First-principles data

* cubic LiNbIr6 (Fm-3m): r2SCAN volume 14.3 Å³ per atom
* orthorhombic Si2ON2 (Cmc2_1): r2SCAN volume 11.9 Å³ per atom [experiment: volume = 11.81 Å³/atom (diffraction)]
* Ca2CdAs2 (Cmc21): HSE06 volume 25.7 Å³ per atom [experiment: volume = 25.44 Å³/atom (296 K, diffraction)]
* cubic Ag3Sn (Pm-3m): r²SCAN+rVV10 volume 18.5 Å³ per atom [experiment: Ag3Sn (Pmmn): volume = 18.49 Å³/atom (diffraction)]
* triclinic HgGaSi5As3 (P1): r²SCAN+rVV10 volume 21.9 Å³ per atom
* orthorhombic ZnSnTcN3 (C222): r2SCAN volume 13.3 Å³ per atom
* trigonal BaTaNbO6 (P3): r²SCANh volume 15.6 Å³ per atom
* orthorhombic Fe2Ni3Cu (Cmmm): r2SCAN volume 11.1 Å³ per atom
* tetragonal YCo2Si2 (P4/nmm): r2SCAN volume 14.4 Å³ per atom
* cubic CaMg2 (Fd-3m): PBEsol volume 27.6 Å³ per atom [experiment: CaMg2 (P63/mmc): volume = 28.62 Å³/atom (diffraction)]
* tetragonal NiPt7Si4 (P-42m): r2SCAN volume 15.1 Å³ per atom
* Zr5Si3B (P63/mcm): r2SCAN volume 17.5 Å³ per atom
* MnNiAl4 (I41/amd): r2SCAN volume 13.1 Å³ per atom
* CaLaY2Te4 (P4/mmm): PBEsol volume 29.9 Å³ per atom
* rock-salt SnSe (Fm-3m): r²SCAN+rVV10 volume 26.8 Å³ per atom [experiment: volume = 27.27 Å³/atom (diffraction)]
* NF3 (P63): r²SCAN+rVV10 volume 14.4 Å³ per atom
* tetragonal Zr6RuOs2 (I4/mmm): revTPSS volume 18.8 Å³ per atom
* monoclinic NbVO5 (C2): r²SCAN+U volume 11.2 Å³ per atom
* cubic ReRh3Be16Al4 (P-43m): r2SCAN volume 9.5 Å³ per atom
* trigonal Ni2Be3Ge (P-3m1): r2SCAN volume 9.8 Å³ per atom
* AgCuZnGaSe4 (I-4): r²SCAN+rVV10 volume 22.7 Å³ per atom
* monoclinic Li2BaW2O8 (C2/c): r2SCAN volume 16.6 Å³ per atom
* rhombohedral GaSiPN4 (R3): r2SCAN volume 10.8 Å³ per atom
* trigonal LiMg2Bi2 (P-3m1): r²SCAN+rVV10 volume 27.2 Å³ per atom
* tetragonal In2Mo2O7 (I-4): r²SCAN+U volume 12.1 Å³ per atom
* orthorhombic KTaSb2O6 (Pmm2): r2SCAN volume 16.5 Å³ per atom
* rhombohedral BaAl9Bi2Sb7Te (R3m): r²SCANh volume 31.0 Å³ per atom
* hexagonal Ba3BN3 (P6_3/m): r2SCAN volume 21.6 Å³ per atom
* orthorhombic ScTe3 (Cmcm): PBEsol volume 27.3 Å³ per atom
* cubic BaPd (Pm-3m): r2SCAN volume 29.0 Å³ per atom
* hexagonal MgTa2N3 (P6_3/mcm): r2SCAN volume 10.2 Å³ per atom
* rhombohedral MgMnAl2O6 (R3): r²SCAN+U volume 9.0 Å³ per atom